Simulation summary

- rhombohedral Mg3CdS3Se in R3m: SevenNet-0 (machine-learned potential) atomic volume 24.8 Å³ per atom
- monoclinic InRhO4 in P21/c: DFT-PBEsol atomic volume 11.5 Å³ per atom
- rhombohedral RuLaBa2O6 in R-3, uniaxial strain ∥ [11-20]: -1%: DFT-PBEsol (remark: not the ground state) atomic volume 15.3 Å³ per atom; vs lab value: unstrained RuLaBa2O6 (P-1): volume = 15.59 Å³/atom (diffraction)
- rhombohedral Al3GaNAs3 in R3m: DFT-PBEsol atomic volume 19.8 Å³ per atom
- cristobalite-like BPO4: DFT (r2SCAN) atomic volume 10.5 Å³ per atom; vs lab value: volume = 10.38 Å³/atom (diffraction)
- trigonal Al3BAs3Sb in P3m1: BLYP atomic volume 24.1 Å³ per atom
- rhombohedral CdMgSSe in R3m, ε_biax = -0.75% in the (0001) plane: DFT-PBEsol atomic volume 25.1 Å³ per atom
- orthorhombic CaBaI4 in Cmmm: DFT (r2SCAN) atomic volume 49.6 Å³ per atom
- tetragonal AlN in P42/mnm: MEAM (force field) (remark: doubtful: it relaxed to a cell whose proportions differ from the given one's by over 8%) atomic volume 10.8 Å³ per atom; vs lab value: AlN (P63mc): volume = 10.43 Å³/atom (diffraction)
- SrAgF4 in I4/mcm: DFT-PBEsol atomic volume 15.3 Å³ per atom
- triclinic YLaO4 in P1, ε_biax = +1.5% in the (010) plane: hybrid DFT (HSE06) atomic volume 14.4 Å³ per atom
- MgCdS2 in P4/mmm: DFT-PBEsol atomic volume 18.7 Å³ per atom
- orthorhombic AlSc3N4 in Cmmm: DFT-PBEsol atomic volume 10.5 Å³ per atom
- cubic NiWTi2 in Fm-3m: DFT (LDA) atomic volume 13.8 Å³ per atom
- Cs2Pd2PtSe4 in Fmmm, -1.5% biaxial strain in the (010) plane: DFT (r2SCAN) atomic volume 29.1 Å³ per atom
- rhombohedral MoLi3O3F3 in R3, ε_biax = -1% in the (0001) plane: DFT-PBEsol atomic volume 10.1 Å³ per atom
- CdSbAs in R3m: DFT-PBEsol atomic volume 24.2 Å³ per atom
- Sr2AlO3H in I4mm, +3% biaxial strain in the (110) plane: r2SCAN+rVV10 atomic volume 13.5 Å³ per atom
- orthorhombic AlAgZr2 in Cmmm: DFT (r2SCAN) atomic volume 19.4 Å³ per atom
- monoclinic Nb4Se3S5 in Cm: r2SCAN+rVV10 atomic volume 20.6 Å³ per atom
- InZr2C MAX phase in P63/mmc: optB86b-vdW atomic volume 18.2 Å³ per atom
- tetragonal Zn2CdMgTe4 in P-4m2: DFT (r2SCAN) atomic volume 31.5 Å³ per atom
- Te2SbAsI2 in Pm: rVV10 atomic volume 35.8 Å³ per atom
- orthorhombic RuCoYP2 in F222: DFT (r2SCAN) atomic volume 14.5 Å³ per atom
- Mg2LaNbO6 in R3: SevenNet-0 (machine-learned potential) atomic volume 12.5 Å³ per atom
- trigonal Cu2KRbSe2 in P-3m1: DFT-PBEsol atomic volume 24.5 Å³ per atom
- rhombohedral SnCd4S4Te in R3m: AM05 atomic volume 22.0 Å³ per atom
- monoclinic BiSbSTe2 in C2/m: BEEF-vdW atomic volume 33.7 Å³ per atom
- orthorhombic TiCaO3 in Pnma: DFT (LDA) atomic volume 10.7 Å³ per atom; vs lab value: volume = 11.18 Å³/atom (diffraction)
- cubic AlLa2Mg in Fm-3m: hybrid DFT (HSE06) atomic volume 29.1 Å³ per atom
- orthorhombic RhMn in Pmma: PET-OMat-S (machine-learned potential) atomic volume 12.3 Å³ per atom; vs lab value: RhMn (Pm-3m): volume = 14.20 Å³/atom (diffraction)
- tetragonal InK3Br4 in I4/mmm: DFT-PBEsol atomic volume 34.9 Å³ per atom